compound & space group & case & theory & remark & result & observed \\
\hline
LaPd₂Pt₂Ag & #44 & at the lattice parameters of SrPd₂Pt₂Ag & PBEsol+DMFT & - & largest lasting moment of a d shell in the paramagnet 0.039 μB; largest instantaneous moment of a d shell 0.757 μB; mass enhancement of the quasiparticles 1.024 & - \\
NbNiCu2 & P4mm & on the lattice of MoNiCu2 & hybrid DFT (HSE06) & without LO-TO splitting & highest zone-center phonon frequency 276 cm-1 & - \\
Mg3Hg3S4Se2 & P3m1 & - & DFT (PBEsol) & - & formation energy -0.78 eV/atom & - \\
Ba₂SrRuO₆ & #148 & - & hybrid DFT (HSE06) & not the ground state & net magnetic moment 0.20 μB/atom & - \\
Cs₂SnCl₄I₂ & #139 & - & DFT (PBEsol) & doubtful & mean electronic relative permittivity 3.667; long-wavelength refractive index (mean over directions) 1.915 & - \\
half-Heusler LiZnN & - & uniaxially strained by -1% along [111] & DFT (PBEsol) & - & computed smallest direct gap 0.682 eV & unstrained LiZnN (F-43m): band gap 1.91 eV (at an unstated temperature) \\
VInSbF₆ & #143 & -1% isotropic strain within the (0001) plane & DFT (r2SCAN) & - & largest spin moment on one atom 2.358 μB & - \\
TlAuI₂ & #12 & uniaxially strained by -1% along [001] & DFT (PBEsol) & - & lowest optical phonon at the zone centre (negative if imaginary) 26.78 cm⁻¹; mean electronic relative permittivity 6.677; long-wavelength refractive index (mean over directions) 2.584 & - \\
stannite-type Cu₂CdSnTe₄ & - & +1.6% axial strain along [001] at fixed cross-section & DFT (PBEsol) & without LO-TO splitting & highest zone-center phonon frequency 180 cm-1 & unstrained Cu2CdSnTe4 (I-42m): highest zone-centre phonon 196 cm⁻¹ (powder, Raman) \\
WNi₈ & #139 & - & DFT (r2SCAN) & - & density of states within about 0.2 eV of the Fermi level 1.180 states/eV per atom & - \\
YInSe₃ & #8 & - & r2SCAN+D3(BJ) & - & volume 28.8 Å³/atom & - \\
B₂Al₄Sb₅As & #156 & - & hybrid DFT (HSE06) & - & bulk modulus 68 GPa & - \\
Ca₃GaO & #221 & -0.8% isotropic strain within the (001) plane & TM & doubtful: the k-mesh, or the interpolation on it, may be too coarse & energy relative to the unstrained cell 1.400 meV/atom; mean in-plane stress, positive in tension -0.777 GPa & - \\
MgGa₂Se₂Te₂ & #1 & - & DFT (LDA) & doubtful & hole mass (harmonic mean over directions) 0.307 m_e & - \\
LuZrTaO₆ & #102 & - & DFT (PBEsol) & - & hole mass (harmonic mean over directions) 2.746 m_e; shear modulus (Hill average) 90.84 GPa; Young's modulus (Hill average) 237.4 GPa; elastic constant C11 254.5 GPa; elastic constant C12 181.7 GPa & - \\
BSiPN₄ & #146 & - & DFT (PBEsol) & - & hole mass (harmonic mean over directions) 1.145 m_e; shear modulus (Hill average) 87.01 GPa; Young's modulus (Hill average) 229.8 GPa; elastic constant C11 444.4 GPa; elastic constant C12 121.0 GPa & - \\
K2HfBr6 & C2/m & - & DFT (r2SCAN) & - & mean distance from the K site to its 5 nearest neighbours 3.421 Å & - \\
ordered Zr₀.₂₅Ti₀.₇₅N & #139 & - & DFT (PBEsol) & - & formation energy -1.87 eV/atom & - \\
ScAlRu₂ & #225 & - & AM05 & - & formation energy -0.55 eV/atom & - \\
cubic double perovskite Sr₂IrNiO₆ & - & - & TPSS & - & largest spin moment on one atom 1.709 μB & - \\
Zr₂ZnIn & #47 & - & DFT (r2SCAN) & - & lattice constant a 3.131 Å; lattice constant b 4.133 Å; lattice constant c 6.236 Å; density 7.462 g/cm³; mean distance to the nearest neighbour 3.001 Å & - \\
Na₂CuAsSe₄ & #121 & at the lattice parameters of Na₂CuAsS₄ & MACE-MPA-0 (machine-learned potential) & - & lowest optical phonon at the zone centre (negative if imaginary) 37.21 cm⁻¹ & - \\
MgAg₂GeS₄ & #121 & - & DFT (PBEsol) & - & elastic constant C13 57.26 GPa; elastic constant C33 80.71 GPa; elastic constant C44 23.67 GPa; Poisson's ratio (Hill average) 0.379; longitudinal speed of sound in a polycrystal 4.572 km/s; transverse speed of sound in a polycrystal 2.020 km/s & - \\
VF₃ & #221 & - & SevenNet-l3i5 (machine-learned potential) & - & lowest optical phonon at the zone centre (negative if imaginary) 155.9 cm⁻¹ & - \\